formula; symmetry; case; method; remark; theoretical band gap [eV]; lab value
half-Heusler TiCoAs; F-43m; -; LDA; -; 1.39; -
Fe2Ge(101); I4/mmm; d_slab = 11.3 Å; HISS; -; 0.00; -
BaZn2InSn; -; slab cut parallel to the (100) plane, thickness: approx. 9 Å, indexing: ordered cell, substitution: Tl for outermost In; HSE06; -; 0.00; -
RhMn2NiSe8; C2/m; -; r²SCAN; not the ground state; 0.00; -
Au4Ag3Sn2(100); C2/m; d_slab = 4.4 Å; HSE06; -; 0.00; -
Sr3CaMgIn3; R3m; -; PBEsol; -; 0.00; -
V3PO7; -; slab cut parallel to the (11-20) plane, thickness: approx. 8 Å, indexing: ordered cell, substitution: Ti for outermost V; HSE06; -; 2.03; -
CaScHf2N4(110); Imma; d_slab = 11.4 Å; r2SCAN+D3(BJ)-ATM; -; 0.00; -
NbPd2; -; slab cut parallel to the (110) plane, ≈9 Å thick, Nb → Ta substitution at the outermost Nb sites; HSE12s; -; 0.00; -
SrAuAg(11-20); P-6m2; d_slab = 9.4 Å; rMS-RPBEl; -; 0.00; -
Ga2AsBi(110); I-42d; d_slab = 6.4 Å; HSE06; -; 0.42; -
Se3S; P1; -; HSE06+D3(BJ); -; 1.87; -
orthorhombic ZnGeN2; Pna21; -; LAK; -; 2.61; band gap 3.42 eV (powder)
ordered Nb3Te0.5S0.5; Pm-3; -; HSE06; -; 0.00; -
Li2SrSnSe4; I-42m; -; HISS+SOC; -; 3.01; -
Sr2OTe(010); Cmcm; d_slab = 14.6 Å; HISS; -; 1.63; -